Pt2NiPdGe4 in Pm, 1 + 1 superlattice; LDA; volume: 15.2 Å³/atom
CdMgCs<sub>2</sub>Br<sub>6</sub> in P-3m1, superlattice with a 1 + 1 repeat; PBEsol; CBM effective mass: 0.40 m_e
ZnCdSSe in P3m1; LDA; orientationally averaged effective hole mass (harmonic average): 0.246 m_e
platinum disulfide, 2D sheet, bilayer, one layer rotated by 180°, S over deeper-lying S; HSE06; calculated band gap E<sub>g</sub>: 1.81 eV
NbTaC<sub>2</sub> in P-3m1; SevenNet-0 (machine-learned potential); formation enthalpy: -0.49 eV atom⁻¹
Ni<sub>4</sub>PtPdFe<sub>2</sub> in Pmm2, superlattice with a 1 + 1 repeat; AM05; DOS near E<sub>F</sub> (about ±0.4 eV): 0.931 states/eV per atom; spin polarization P close to the Fermi level: -56.86 %; largest local spin magnetic moment μ<sub>spin</sub>: 2.958 Bohr magnetons
Ag2TaNbO6 in R32, 2 + 2 superlattice; r²SCAN; orientationally averaged effective hole mass (harmonic average): 1.775 m_e
PtNiFe<sub>2</sub>B<sub>4</sub> in Pm, superlattice with a 2 + 2 repeat; PBEsol; calculated band gap E<sub>g</sub>: 0.00 eV
RuMo<sub>2</sub>TiC<sub>2</sub> in Imm2; PET-OMAD-S (machine-learned potential); formation enthalpy: -0.20 eV atom⁻¹
cubic perovskite barium titanate; PBE (remark: doubtful); orientationally averaged effective hole mass (harmonic average): 1.143 m_e
face-centered cubic iridium; PBE; DOS near E<sub>F</sub> (about ±0.4 eV): 0.992 states/eV per atom; direction-averaged Drude plasma frequency: 10.37 eV; (ρλ)_avg over directions: 3.745 10⁻¹⁶ Ω m²; vs experimental value: Ir (Fm-3m): product of resistivity and mean free path = 3.8 10⁻¹⁶ Ω m² (film, 295 K, by Fuchs' model, Fuchs-Sondheimer fit of resistivity against thickness)
MoWSe<sub>2</sub>S<sub>2</sub> in P-6m2, superlattice with a 2 + 2 repeat; GFN1-xTB (tight binding) (remark: doubtful: it relaxed to a cell whose proportions differ from the given one's by over 8%); calculated band gap E<sub>g</sub>: 0.52 eV; vs experimental value: MoWSe2S2 (alloy, P63/mmc): optical gap = 1.74 eV (nanostructure, UV-Vis absorbance)
Si<sub>3</sub>H, 2D sheet, parallel-stacked bilayer, H on top of Si; LDA; valence band maximum below the vacuum level: 4.74 eV
bismuth telluride, 2D sheet; LDA; formation enthalpy: -0.14 eV atom⁻¹
NiCoAsP in P-3m1, superlattice with a 4 + 4 repeat; PBE; density: 7.024 g/cm3; nearest-neighbor distance averaged over all atoms: 2.349 Å; a-axis length: 3.487 Å; c lattice constant: 20.07 Å; average distance between As and its 6 nearest neighbours: 2.403 Å; average distance between P and its 6 nearest neighbours: 2.343 Å
SnMg<sub>2</sub>GeO<sub>6</sub> in Cm, superlattice with a 1 + 1 repeat; PBEsol; density: 4.717 g/cm3; nearest-neighbor distance averaged over all atoms: 1.872 Å; a-axis length: 12.80 Å; b-axis lattice constant: 3.148 Å; c lattice constant: 5.994 Å; conventional unit cell angle β: 101.8 deg
GeSiO<sub>4</sub> in P2<sub>1</sub>; PBEsol; volume: 14.7 Å³/atom
InS, sheet, two layers, parallel, S over a hollow; PBE+D3(BJ); electron affinity: 4.71 eV
SrBaCl<sub>4</sub> in P4/mmm, superlattice with a 1 + 1 repeat; PET-MAD-S 1.6 (machine-learned potential); volume: 30.7 Å³/atom
PtInNb<sub>6</sub> in Pm-3, superlattice with a 1 + 1 repeat; r²SCAN; DOS near E<sub>F</sub> (about ±0.4 eV): 1.107 states/eV per atom
TiNbTa2Si8 in C222, 1 + 1 superlattice; PET-OMAD-S (machine-learned potential); incompressibility: 163 GPa
CuAu-ordered InGaP<sub>2</sub> in P-4m2; HSE06@PBE; calculated band gap E<sub>g</sub>: 1.48 eV; vs experimental value: InGaP2 (alloy, F-43m): band gap = 1.9 eV (295 K)
gallium selenide, 2D sheet, bilayer, 0° twist, Se atop Se; rev-vdW-DF2; electron affinity: 4.27 eV
MoHfN<sub>2</sub> in P-3m1; PBE; formation enthalpy: -0.79 eV atom⁻¹
GeSSe, 2D sheet; PBE+D3(BJ) (remark: doubtful: the gap is so narrow that the bands may be crossed or inverted); calculated band gap E<sub>g</sub>: 0.09 eV
layered hexagonal aluminum nitride; WC; calculated band gap E<sub>g</sub>: 3.19 eV; vs experimental value: AlN (wurtzite, P63mc): band gap = 6.0 eV (300 K)
SnTiSr<sub>2</sub>O<sub>6</sub> in Fm-3m, superlattice with a 1 + 1 repeat; PBE; density: 5.581 g/cm3; nearest-neighbor distance averaged over all atoms: 2.149 Å; a-axis length: 8.047 Å; average distance between Ti and its 6 nearest neighbours: 1.963 Å; average distance between Sn and its 6 nearest neighbours: 2.060 Å
Co<sub>2</sub>CuMgN in P4/mmm, superlattice with a 2 + 2 repeat; rSCAN; net magnetization: 0.65 μ_B/atom
GST124, 2D sheet; HSE06 (remark: doubtful); electron affinity: 4.13 eV
V<sub>4</sub>ZrHf in F-43m, superlattice with a 1 + 1 repeat; r²SCAN; volume: 16.3 Å³/atom
NiCo<sub>2</sub>Fe in P4/mmm; MACE-MPA-0 (machine-learned potential); modulus of rigidity (Hill average): 78.97 GPa; Young's modulus (Voigt–Reuss–Hill average): 205.9 GPa; elastic constant C<sub>11</sub>: 241.3 GPa; elastic constant C<sub>12</sub>: 154.2 GPa; elastic constant C<sub>13</sub>: 143.8 GPa; elastic constant C<sub>33</sub>: 211.7 GPa
GaIn<sub>2</sub>P<sub>3</sub> in P3m1; MACE-MPA-0 (machine-learned potential); volume: 24.8 Å³/atom